crystal & symmetry & system & observed & method & remark & result \\
\hline
VPt3Se6Te2 & P-3m1 & Bi on the Pt site (Bi_Pt) (next to 6 Te), 1 in every 9 substituted & - & GGA-PBEsol & - & density of electronic states g(E) within roughly 0.4 eV on either side of the Fermi level 0.387 states/eV per atom; spin polarization around the Fermi energy 52.95 %; M_tot per cell 3.829 μ_B; largest single-site spin moment (m_max) 1.436 μ_B \\
AuGaS2 & Cc & (010) surface, 8.4 Å thick film & - & rev-vdW-DF2 & - & VBM depth below vacuum 5.91 eV \\
La2AgAu3Sn4 & P-4m2 & neutral Sn vacancy (V_Sn) (site 1 of 3), supercell size: 30 atoms & - & r²SCAN & - & density of electronic states g(E) within roughly 0.4 eV on either side of the Fermi level 0.362 states/eV per atom \\
PbCdSn2Te4 & C2/m & (010) surface, 11.1 Å thick film & - & HISS & - & VBM depth below vacuum 4.77 eV \\
K3WO3F3 & R3 & neutral K vacancy (site 2 of 3), 30-atom cell, from the pure elements & - & vdW-DF-C09 & doubtful: it includes the strain energy of another functional's geometry & defect formation enthalpy ΔHf 5.57 eV \\
Ge2SeTe & R3m & neutral Ge-on-Se antisite, 28-atom cell, from the pure elements & - & N12 & doubtful: it includes the strain energy of another functional's geometry & defect formation enthalpy ΔHf 1.69 eV \\
TaTi3Si2Ge2 & Pmm2 & Nb on the Ta site (Nb_Ta), 1 in every 4 substituted & - & GGA-PBEsol & - & density of electronic states g(E) within roughly 0.4 eV on either side of the Fermi level 0.583 states/eV per atom \\
NbSn & Cmcm & (001) surface, 4.4 Å thick film & - & optB88-vdW & - & density of electronic states g(E) within roughly 0.2 eV on either side of the Fermi level 0.974 states/eV per atom \\
TiRu2Ge & Fm-3m & (110) surface, 8.5 Å thick film & - & r²SCAN+SOC & - & γ_surf 2.41 J/m^2 \\
AlB2-type MgB2 & - & - & formation enthalpy -55.66 kJ/mol (calorimetry) & HSE & doubtful: it includes the strain energy of another functional's geometry & ΔEf -0.12 eV atom⁻¹ \\
Sc2Se3 & Fddd & (001) surface, 5.7 Å thick film & bulk Sc2Se3 (Fddd): band gap 2.13 eV & HSE & - & calculated min. direct gap 2.167 eV \\
UNi4Zn & F-43m & neutral Zn vacancy (V_Zn), 24-atom supercell, elemental reference states & - & LDA & - & defect formation enthalpy ΔHf 1.51 eV \\
SbAsP6 & R3 & - & - & r²SCAN & - & electron effective mass m* 0.75 m_e \\
CoNi4Cu3 & P1 & - & - & GGA-PBEsol & - & unit-cell edge length a 2.463 Å; lattice constant b 4.274 Å; c-axis lattice parameter 8.619 Å; density ρ 9.387 g cm⁻³; average nearest-neighbor distance 2.441 Å; mean interatomic distance between nickel and its 12 nearest neighbouring atoms 2.461 Å \\
Y8Ge5S & I-4 & Sb on the Ge site (Sb_Ge) (site 2 of 2), 1 in every 10 substituted & - & r²SCAN & - & substitutional energy -0.25 eV \\
Pd4AuCu & - & (110) film, about 12 Å thick, with Li for the outermost Au & - & r²SCAN & - & E_vac − EF 4.59 eV \\
Pt2AgB & R3m & (11-20) surface, 4.5 Å thick film & - & HSE & doubtful: it includes the strain energy of another functional's geometry & γ_surf 1.38 J/m^2 \\
TaWCo4 & P-3m1 & (10-10) surface, 4.0 Å thick film & - & PBEsol+DMFT & - & maximum dynamically screened moment of a d shell in the paramagnetic state 0.481 μ_B; maximum short-time (τ = 0) d-shell moment 1.537 μ_B; quasiparticle mass renormalization 1.555 \\
Sc3Rh4Cu & R-3m & (10-10) surface, 6.4 Å thick film & - & HSE12 & - & density of electronic states g(E) within roughly 0.2 eV on either side of the Fermi level 0.315 states/eV per atom \\
YGaSe2 & R-3m & (11-20) surface, 10.1 Å thick film & - & WC & - & calculated bandgap energy 0.48 eV \\
UCu2P2O10 & C2/m & neutral O vacancy (V_O) (site 1 of 4), supercell size: 30 atoms & - & GGA-PBEsol & - & maximum host-atom displacement Δr_max 1.158 Å \\
LaPdGa2Si & Imm2 & - & - & TASK & - & density of electronic states g(E) within roughly 0.2 eV on either side of the Fermi level 0.218 states/eV per atom \\
PtAu4Ag & Cmmm & neutral Au-on-Pt antisite, 36-atom cell, from the pure elements & - & r²SCAN & - & defect formation enthalpy ΔHf -0.13 eV \\
CuTeSe & P213 & (001) surface, 9.4 Å thick film & - & LDA & doubtful: it includes the strain energy of another functional's geometry & γ_surf 0.51 J/m^2 \\